Calculated properties

InGa6P4As3 (space group R3m)
functional: DFT (PBEsol)
reciprocal of the direction-averaged inverse hole effective mass: 0.163 mₑ

CaTaNO2 (space group P4mm)
functional: DFT (r2SCAN)
remark: doubtful
reciprocal of the direction-averaged inverse hole effective mass: 0.753 mₑ

AlN (space group F-43m), at 6 GPa
functional: vdW-DF-cx
remark: doubtful
reciprocal of the direction-averaged inverse hole effective mass: 0.684 mₑ

strontium hexafluorogermanate (SrGeF6) (space group R-3m)
functional: DFT (PBEsol)
reciprocal of the direction-averaged inverse hole effective mass: 2.801 mₑ
G_Hill: 22.36 GPa
aggregate Young's modulus Y (VRH): 60.00 GPa
C11: 82.71 GPa
C12: 56.04 GPa

F6NNaRb2 (space group Fm-3m), on the lattice of Cs2NaNF6
functional: DFT (LDA)
remark: doubtful
reciprocal of the direction-averaged inverse hole effective mass: 6.438 mₑ

AgGaSO (space group Pc), P1 order with 50% unlike pairs
functional: r²SCAN+D4
reciprocal of the direction-averaged inverse hole effective mass: 1.712 mₑ
median of the energy distribution of optical transitions: 6.237 eV

wurtzite lithium bromide (space group P63mc), at 1.5 GPa
functional: DFT (PBEsol)
reciprocal of the direction-averaged inverse hole effective mass: 0.971 mₑ

Ga2Li2S3Te (space group C2)
functional: PBEsol+D3(BJ)
reciprocal of the direction-averaged inverse hole effective mass: 0.527 mₑ

Hg2MgS6Zn3 (space group Pm)
functional: DFT (r2SCAN)
reciprocal of the direction-averaged inverse hole effective mass: 0.437 mₑ

O6PbSrTi2 (space group P4/mmm)
functional: mBJ
remark: doubtful
reciprocal of the direction-averaged inverse hole effective mass: 0.989 mₑ

MoS4Sr (space group I41/amd), +4.5% biaxial strain in the (001) plane, other dimensions held
functional: DFT (PBEsol)
reciprocal of the direction-averaged inverse hole effective mass: 1.952 mₑ
total energy per atom referenced to zero strain: 16.14 meV per atom
avg. in-plane stress (+ = tension): 1.844 GPa

ordered Mg0.6Hg0.4Se (space group I-4m2)
functional: MS1
reciprocal of the direction-averaged inverse hole effective mass: 0.386 mₑ

NaNCO (space group R-3)
functional: r²SCAN+D3(BJ)
remark: doubtful
reciprocal of the direction-averaged inverse hole effective mass: 8.619 mₑ

C4H16B5NO11 (space group P1), +1.5% biaxial strain in the (001) plane
functional: HSE06+D3
remark: doubtful
reciprocal of the direction-averaged inverse hole effective mass: 8.064 mₑ

AgAu3Bi4O8 (space group Imm2)
functional: DFT (LDA)
reciprocal of the direction-averaged inverse hole effective mass: 1.578 mₑ

PtS (space group P42/mmc), +0.75% biaxial strain in the (001) plane
functional: rSCAN
remark: doubtful
reciprocal of the direction-averaged inverse hole effective mass: 0.462 mₑ

LiLuS2 (space group R-3m), -1.5% biaxial strain in the (0001) plane
functional: DFT (r2SCAN)
reciprocal of the direction-averaged inverse hole effective mass: 0.549 mₑ
total energy per atom referenced to zero strain: 4.251 meV per atom
avg. in-plane stress (+ = tension): -2.394 GPa

BaBrLuTe2 (space group P4/mmm)
functional: WC
reciprocal of the direction-averaged inverse hole effective mass: 0.333 mₑ
G_Hill: 21.77 GPa
aggregate Young's modulus Y (VRH): 55.70 GPa
C11: 88.20 GPa
C12: 21.04 GPa

Sr2ZrSnO6 (space group Fm-3m)
functional: mTASK
remark: doubtful
reciprocal of the direction-averaged inverse hole effective mass: 1.264 mₑ

GeHfO3 (space group Pm-3m)
functional: DFT (PBEsol)
remark: doubtful
reciprocal of the direction-averaged inverse hole effective mass: 1.646 mₑ

CdZn3O4 (space group R-3m)
functional: DFT (PBEsol)
remark: doubtful: the gap is so narrow that the bands may be inverted
reciprocal of the direction-averaged inverse hole effective mass: 0.752 mₑ

CdGeLi2S3Se (space group Cm)
functional: SCAN
remark: doubtful
reciprocal of the direction-averaged inverse hole effective mass: 1.491 mₑ

CaI4In2 (space group C2/m)
functional: DFT (r2SCAN)
reciprocal of the direction-averaged inverse hole effective mass: 1.555 mₑ
G_Hill: 5.08 GPa
aggregate Young's modulus Y (VRH): 12.98 GPa
νH: 0.278
polycrystalline P-wave velocity: 1.938 km/s

C10H10F6BrN2P (space group C2/m)
functional: HSE06+D3
remark: doubtful
reciprocal of the direction-averaged inverse hole effective mass: 2.913 mₑ

Cl4CsK2Tl (space group P2/m)
functional: TASK
reciprocal of the direction-averaged inverse hole effective mass: 2.415 mₑ
median of the energy distribution of optical transitions: 12.29 eV

ordered Mg0.5Zn0.5O (space group C2/m), at 8 GPa
functional: DFT (PBEsol)
reciprocal of the direction-averaged inverse hole effective mass: 1.019 mₑ

2H-tungsten(IV) selenide (space group P63/mmc), +2.25% shear strain between [1-100] and [11-20]
functional: r²SCAN+rVV10
reciprocal of the direction-averaged inverse hole effective mass: 0.828 mₑ
median of the energy distribution of optical transitions: 4.353 eV
total energy per atom referenced to zero strain: 2.607 meV per atom
τ_shear: 1.787 GPa
experimental value: WSe2 (monolayer, P63/mmc): hole mass 0.45 m_e (monolayer, temperature dependence of Shubnikov-de Haas oscillation amplitude)

CrMgO6PbZn (space group R3)
functional: DFT (r2SCAN)
remark: doubtful
reciprocal of the direction-averaged inverse hole effective mass: 1.236 mₑ

CdAt2 (space group I-42d)
functional: r²SCAN+rVV10
reciprocal of the direction-averaged inverse hole effective mass: 0.598 mₑ

YScGaN3 (space group Imm2)
functional: LAK
reciprocal of the direction-averaged inverse hole effective mass: 0.533 mₑ

AgF6Ti (space group P-1)
functional: DFT (r2SCAN)
reciprocal of the direction-averaged inverse hole effective mass: 2.168 mₑ
largest local magnetic moment (spin contribution): 0.652 μB

R-diniobium pentoxide, +2% biaxial strain in the (010) plane, other dimensions held
functional: TASK
reciprocal of the direction-averaged inverse hole effective mass: 2.079 mₑ